Volume, by material and method

scheelite-type SrMoO4 (I41/a)
- calculated, GGA-PBEsol: 14.41 Å³/atom
- calculated, PBE0: 14.73 Å³/atom
- calculated, r²SCAN: 14.62 Å³/atom
- calculated, HSE: 14.76 Å³/atom
- calculated, GGA-PBE: 15.16 Å³/atom
- expt.: 14.55 Å³/atom (diffraction)
- expt.: 14.59 Å³/atom (diffraction)
- expt.: 14.71 Å³/atom (diffraction)

BaTeO4 (P21/c)
- calculated, SevenNet-l3i5+D3(BJ) (machine-learned potential): 17.23 Å³/atom
- calculated, HSE: 17.15 Å³/atom
- calculated, GGA-PBEsol: 16.82 Å³/atom
- calculated, r²SCAN: 16.95 Å³/atom
- expt.: 16.71 Å³/atom (295 K, diffraction)

(N2H6)2(N2H5)2(P6O18) (P-1)
- calculated, r2SCAN+rVV10: 9.35 Å³/atom
- expt.: 9.58 Å³/atom (diffraction)

C2H8N10 (P21/c)
- calculated, r2SCAN+rVV10: 8.92 Å³/atom
- expt.: 9.38 Å³/atom (150 K, diffraction)

NaBa2ReO6 (Fm-3m)
- calculated, GGA-PBE: 14.75 Å³/atom
- calculated, MACE-MPA-0 (machine-learned potential): 14.86 Å³/atom
- calculated, GGA-PBEsol: 14.02 Å³/atom
- calculated, WC: 14.09 Å³/atom
- calculated, r²SCAN: 14.28 Å³/atom
- expt.: 14.18 Å³/atom (diffraction)

C6Cl10 (P21/c)
- calculated, r2SCAN+rVV10: 19.99 Å³/atom
- expt.: 20.72 Å³/atom (193 K, diffraction)

Dy3FeGaS7 (P63)
- calculated, r²SCAN: 20.46 Å³/atom
- calculated, GGA-PBE: 20.09 Å³/atom
- expt.: 20.30 Å³/atom (293 K, diffraction)

UNCl (P4/nmm)
- calculated, GGA-PBE: 20.71 Å³/atom
- calculated, GGA-PBEsol: 16.87 Å³/atom
- calculated, vdW-DF2: 19.73 Å³/atom
- calculated, r²SCAN: 18.15 Å³/atom
- calculated, MACE-MPA-0 (machine-learned potential): 17.64 Å³/atom
- expt.: 17.97 Å³/atom (diffraction)

Ag2F5 (P-1)
- calculated, r²SCAN: 13.94 Å³/atom
- calculated, HSE: 15.71 Å³/atom
- expt.: 13.96 Å³/atom (diffraction)

KBrF4 (I4/mcm)
- calculated, r²SCAN: 17.54 Å³/atom
- calculated, GGA-PBE: 19.04 Å³/atom
- calculated, HSE: 18.34 Å³/atom
- calculated, GGA-PBEsol: 17.63 Å³/atom
- calculated, PBE0: 18.34 Å³/atom
- expt.: 17.63 Å³/atom (diffraction)

C12H10N2 (Pc)
- calculated, r2SCAN+rVV10: 9.51 Å³/atom
- expt.: 10.05 Å³/atom (223 K, diffraction)

CoC2PO4NH6 (P-1)
- calculated, r2SCAN+U+rVV10: 8.73 Å³/atom
- calculated, r2SCAN+rVV10: 8.65 Å³/atom
- expt.: 9.06 Å³/atom (293 K, diffraction)